DFT results

crystal	symmetry	case	theory	result	observed
Cu3Ag	Pmmm, No. 47	-	r2SCAN meta-GGA	bulk resistivity at room temperature 2.3 uOhm cm	-
Zn2AuCaGe	I4mm, No. 107	-	MACE-MPA-0 (machine-learned potential)	Voigt–Reuss–Hill shear modulus 25.17 GPa; aggregate Young's modulus Y (VRH) 67.10 GPa; elastic stiffness constant C11 90.57 GPa; elastic stiffness constant C12 41.38 GPa; elastic stiffness constant C13 59.28 GPa; elastic stiffness constant C33 118.1 GPa	-
YCdAsSe	R3m, No. 160	-	HSE06 hybrid DFT	theoretical E_g^dir 2.324 eV; hole effective mass m_h* harmonically averaged over directions 1.400 m_e	-
Ta2Se	P4/nmm, No. 129	ε_biax = +3% in the (001) plane	vdW-DF	average volume per atom 21.6 A^3/atom	unstrained Ta2Se (P4/nmm): volume = 18.67 Å³/atom (diffraction)
SnGe7	P-4m2, No. 115	-	GFN1-xTB (tight binding)	lowest ω_opt(Γ) (< 0 if imaginary) 38.91 cm⁻¹	-
metacinnabar (mercuric sulfide)	-	ε_biax = +1% in the (001) plane	LDA+SOC	lowest ω_opt(Γ) (< 0 if imaginary) 174.2 cm⁻¹	-
CuAu3	P4/mmm, No. 123	-	r2SCAN meta-GGA	bulk resistivity at room temperature 3.3 uOhm cm	CuAu3 (disordered fcc (A1), Fm-3m): resistivity = 2.3 μΩ cm (298 K, phonon part only, residual resistivity subtracted)
Be3ZnTe4	P-43m	-	HSE06 hybrid DFT	theoretical energy gap 2.72 eV	-